Calculated properties

Calculations on MgZnSSe in P3m1 with PET-MAD-S 1.6 (machine-learned potential) yield a C44 of 19.99 GPa, a VRH Poisson's ratio of 0.321, a longitudinal wave velocity of the polycrystalline aggregate of 5.005 km s⁻¹, a S-wave velocity of the polycrystalline material of 2.570 km s⁻¹ and a Debye temperature ΘD from the average sound velocity of 302.4 K.
Calculations on ScCu2 in I4/mmm (-0.8% biaxial strain in the (001) plane) with PET-MAD-S 1.6 (machine-learned potential) yield a lowest optical-branch frequency at the BZ center (negative for an imaginary mode) of 163.1 1/cm.
In experiments on CaO (Fm-3m), the volume is 13.91 Å³/atom (diffraction). With DFT (PBE), we obtain for CaO a V/N of 14.2 A^3/atom.
Calculations on InSbS4 in No. 65 (under 8 GPa pressure) with DFT (PBEsol) yield a theoretical electronic band gap of 0.00 eV.
With DFT (PBEsol), we obtain for B1 PbS (ε_[001] = +1.2%, uniaxial) a strain energy of 1.598 meV per atom and a σ_uniaxial (tensile > 0) of 1.619 GPa.
Calculations on Fe6PtNi in No. 123 (ε_[110] = +0.75%, uniaxial) with DFT (PBEsol) yield an average strain perpendicular to the loading direction of -0.317 %.
Calculations on GaSnC2 in No. 166 (under 7.5 GPa pressure) with DFT-LDA yield an electronic density of states near the Fermi level (within about 0.2 eV) of 0.425 states/eV per atom and a ⟨vF⟩ of 6.700 10⁵ m/s.
Calculations on Mo2RuCuAl8 in No. 25 ((001) in-plane biaxial strain of -1%) with DFT (PBEsol) yield a V/N of 17.3 A^3/atom.
In experiments on LiNbO3 (R3c), the shear modulus is 66.86 GPa (trigonal, single crystal, 298 K, Hill average of single-crystal constants, adiabatic, ultrasonic pulse), the Young's modulus is 170 GPa, the C11 is 199.2 GPa (296 K, ultrasonic velocities), the C12 is 53 GPa (single crystal) and the C13 is 75.2 GPa (single crystal, constant electric field). With DFT (PBE), we obtain for ferroelectric LiNbO3 a polycrystalline shear modulus in the Voigt-Reuss-Hill approximation of 56.79 GPa, a Young's modulus (Voigt–Reuss–Hill average) of 144.2 GPa, a C11 of 185.1 GPa, a C12 of 58.06 GPa and a C13 of 60.16 GPa.
Calculations on MgZnNI in No. 160 (under 12 GPa pressure) with DFT (PBE) yield a cell parameter a of 3.400 Å, a cell length c of 18.31 Å, a mass density of 6.266 g/cm3, an average distance from each atom to its closest neighbor of 2.338 Å, a minimum distance from Zn to its nearest neighbors of 2.141 Å and a maximum first-shell bond length around zinc of 2.141 Å.
Calculations on Sc2GaBi3 in No. 187 ((11-20) in-plane biaxial strain of -1.5%) with DFT (PBE) yield a cell parameter a of 4.638 Å, a cell length c of 9.070 Å, a mass density of 7.579 g/cm3, an average distance from each atom to its closest neighbor of 2.975 Å, a minimum distance from Bi to its nearest neighbors of 3.003 Å and a maximum first-shell bond length around bismuth of 3.176 Å.
Calculations on a nanosheet of WMoS2Te2 with DFT (r2SCAN) (remark: doubtful) yield an ionisation energy of 4.50 eV.